compound, space group, case, method, remark, result, observed
Na2MgV2O7, P-421m, -, PBE+U, -, maximum site-projected spin moment 0.000 Bohr magnetons, -
hexagonal ordered Ba0.5Sr0.5MnO3, P-6m2, uniaxial [1-100] strain of -1.2%, DFT-PBE, not the ground state, maximum site-projected spin moment 2.720 Bohr magnetons; E_strained − E_unstrained 0.883 meV atom⁻¹; uniaxial normal stress (compression negative) -1.539 GPa, -
MgCo3Cr8O16, P-4m2, -, DFT-r2SCAN, -, maximum site-projected spin moment 2.890 Bohr magnetons, -
orthorhombic Sn2FeNbO6 (tin iron niobium oxide), Pmm2, uniaxial [010] strain of -0.8%, rev-vdW-DF2, -, maximum site-projected spin moment 3.877 Bohr magnetons; E_strained − E_unstrained 0.309 meV atom⁻¹; uniaxial normal stress (compression negative) -0.855 GPa, -
Fe2AsO5, C2/c, -, PBE+U, -, maximum site-projected spin moment 4.280 Bohr magnetons, -
Cr7HgO12, R-3, -, DFT-r2SCAN, -, maximum site-projected spin moment 2.900 Bohr magnetons, -
cubic Cs2NiAuF6 (cesium nickel gold fluoride), Fm-3m, -, BLYP, -, maximum site-projected spin moment 1.113 Bohr magnetons, -
MgMnOSe, Pm, on the lattice of MgMnOS, DFT-PBE, -, maximum site-projected spin moment 4.002 Bohr magnetons, -
hexagonal CsMnI3 (cesium manganese iodide), P63/mmc, (0001) plane strained biaxially by +2%, DFT (LDA), -, maximum site-projected spin moment 4.699 Bohr magnetons, "unstrained CsMnI3 (P63/mmc): ordered moment 3.7 μB (powder, for Mn, neutron diffraction)"
orthorhombic CoZnSiO4, Imma, -, DFT (LDA), -, maximum site-projected spin moment 2.369 Bohr magnetons; directionally averaged hole effective mass (harmonic mean) 3.664 m_e, -
rhombohedral MnTiO3 (manganese titanium oxide), R3c, (0001) plane strained biaxially by -1.5%, DFT-PBEsol, -, maximum site-projected spin moment 3.988 Bohr magnetons; E_strained − E_unstrained 4.647 meV atom⁻¹; avg. in-plane stress (+ = tension) -4.374 GPa, "unstrained MnTiO3 (R3c): ordered moment 3.9 μB (for Mn, at 2 K, by neutron diffraction)"
cubic Mn6PtGe2O9, Fm-3m, -, PBE+U, -, maximum site-projected spin moment 4.560 Bohr magnetons, -
CrBr3 (chromium bromide), -, ultrathin sheet, WC, -, maximum site-projected spin moment 3.240 Bohr magnetons, -
Mg3NiO4, Pm-3m, -, DFT (LDA), -, maximum site-projected spin moment 1.141 Bohr magnetons, -
rhombohedral GdGa3B3 (gadolinium gallium boride), R3m, -, DFT-PBEsol, -, maximum site-projected spin moment 6.608 Bohr magnetons, -
Y3Ni6Ga2, Im-3m, -, DFT-PBE, -, maximum site-projected spin moment 0.000 Bohr magnetons, -
monoclinic Pb4MnS2Te3, C2/m, -, DFT-PBEsol, -, maximum site-projected spin moment 4.192 Bohr magnetons, -
orthorhombic GdWB4 (gadolinium tungsten boride), Pbam, -, PBE+U, -, maximum site-projected spin moment 6.860 Bohr magnetons, -
Eu5Nb4O15, P-3m1, -, PBE+U, -, maximum site-projected spin moment 6.730 Bohr magnetons, -
rhombohedral CdMnS2 (cadmium manganese sulfide), R3m, -, DFT-r2SCAN, not the ground state, maximum site-projected spin moment 4.437 Bohr magnetons, -
orthorhombic YFe4Co2Sn6 intermetallic, Immm, -, DFT-PBE, -, maximum site-projected spin moment 2.250 Bohr magnetons, -
FeF2, P42/mnm, -, PW91, -, maximum site-projected spin moment 3.444 Bohr magnetons, "ordered moment 4.05 μB (for Fe, at a low temperature)"
Gd2SnSi2, P4/mbm, -, PBE+U, -, maximum site-projected spin moment 6.960 Bohr magnetons, -
rhombohedral TiVO3 (titanium vanadium oxide), R-3, (0001) plane strained biaxially by -1%, DFT-PBE, not the ground state, maximum site-projected spin moment 1.398 Bohr magnetons; E_strained − E_unstrained 2.094 meV atom⁻¹; avg. in-plane stress (+ = tension) -3.051 GPa, -